Simulation summary

Crystal  Space group  measured  Functional  Result
monoclinic CoAsO4  C2/m, #12  -  r2SCAN+D3(BJ)  a-axis lattice constant 10.21 Å; cell length b 2.824 Å; cell parameter along the c axis 4.839 Å; theoretical density 5.322 g/cm3; mean nearest-neighbour distance 1.849 Å; β angle of the conventional unit cell 117.8 deg
cubic Ti2MoAl  Fm-3m, #225  -  r2SCAN  a-axis lattice constant 6.340 Å; theoretical density 5.701 g/cm3; mean nearest-neighbour distance 2.745 Å
monoclinic In2AlGaS4  C2, #5  -  PBEsol  a-axis lattice constant 9.804 Å; cell length b 8.009 Å; cell parameter along the c axis 5.925 Å; theoretical density 4.056 g/cm3; mean nearest-neighbour distance 2.441 Å; β angle of the conventional unit cell 126.9 deg
cubic AgBC4N4  P-43m, #215  a = 5.732 Å (single crystal, single-crystal X-ray diffraction), density 1.964 g/cm³ (cubic, X-ray density)  r2SCAN  a-axis lattice constant 5.743 Å; theoretical density 1.952 g/cm3; mean nearest-neighbour distance 1.303 Å; smallest first-neighbour distance of nitrogen 1.150 Å; distance from N to its farthest first-shell neighbor 1.150 Å